Simulation summary

FeTiSiO5 (space group C2/c) / the learned potential PET-OMATPES, at its own relaxed structure and not DFT's / volume V after geometry optimisation with a machine-learned force field: 11.24 Å³ per atom / MLIP formation energy (MLIP-relaxed structures): -2.689 eV per atom / MLIP energy above competing phases (MLIP-relaxed structures): 0.0 meV atom⁻¹
UO3H3Cl (space group C2) / the learned potential PET-OMATPES, at its own relaxed structure and not DFT's / volume V after geometry optimisation with a machine-learned force field: 11.30 Å³ per atom / MLIP formation energy (MLIP-relaxed structures): -1.887 eV per atom / MLIP energy above competing phases (MLIP-relaxed structures): 79 meV atom⁻¹
Hf2PtBe3 (space group P63/mmc) / the learned potential PET-MAD, at its own relaxed structure and not DFT's / volume V after geometry optimisation with a machine-learned force field: 13.70 Å³ per atom / MLIP formation energy (MLIP-relaxed structures): -0.515 eV per atom / MLIP energy above competing phases (MLIP-relaxed structures): 72 meV atom⁻¹
BiCrO3 (bismuth chromite) (space group Cc) / the learned potential PET-OMATPES, at its own relaxed structure and not DFT's / volume V after geometry optimisation with a machine-learned force field: 12.56 Å³ per atom / MLIP formation energy (MLIP-relaxed structures): -1.750 eV per atom / MLIP energy above competing phases (MLIP-relaxed structures): 140 meV atom⁻¹; vs experimental value: BiCrO3 (C2/c): volume = 11.77 Å³/atom (80 K, diffraction)
CaO7H12 (space group P1) / the learned potential PET-MAD, at its own relaxed structure and not DFT's / volume V after geometry optimisation with a machine-learned force field: 7.30 Å³ per atom / MLIP formation energy (MLIP-relaxed structures): -1.260 eV per atom / MLIP energy above competing phases (MLIP-relaxed structures): 30 meV atom⁻¹
InOsTcO6 (space group P-42_1m) / the learned potential PET-MAD, at its own relaxed structure and not DFT's / volume V after geometry optimisation with a machine-learned force field: 11.37 Å³ per atom / MLIP formation energy (MLIP-relaxed structures): -1.406 eV per atom / MLIP energy above competing phases (MLIP-relaxed structures): 84 meV atom⁻¹
Ta5MoTe4 (space group C2/m) / the learned potential PET-MAD, at its own relaxed structure and not DFT's / volume V after geometry optimisation with a machine-learned force field: 23.09 Å³ per atom / MLIP formation energy (MLIP-relaxed structures): -0.272 eV per atom / MLIP energy above competing phases (MLIP-relaxed structures): 65 meV atom⁻¹
Li4Cu5S5 (space group R3m) / the learned potential PET-MAD, at its own relaxed structure and not DFT's / volume V after geometry optimisation with a machine-learned force field: 15.88 Å³ per atom / MLIP formation energy (MLIP-relaxed structures): -0.642 eV per atom / MLIP energy above competing phases (MLIP-relaxed structures): 146 meV atom⁻¹